Calculated properties

r²SCAN+rVV10 predicts that SnGe3S4 in Pm (+1.2% biaxial strain in the (001) plane) has a cell volume per atom of 22.3 Å³/atom.
DFT-LDA predicts that MgZn2O3 in I-4m2 (+2% biaxial (001) strain at constant perpendicular cell length) has a calculated direct band gap of 1.509 eV. Experimentally, MgZn2O3 (alloy, P63mc) has a band gap of 3.99 eV (film, optical transmission).
HSE06 hybrid DFT predicts that Cd6ZnSe7 in R3m has a calculated band gap of 1.52 eV.
HSE12 gives MgSc3O in Pm-3m a VRH Poisson's ratio of 0.189, a vL (polycrystal) of 7.641 km s⁻¹, a transverse elastic wave velocity in the polycrystal of 4.732 km s⁻¹ and a θD from elastic constants of 594.3 K.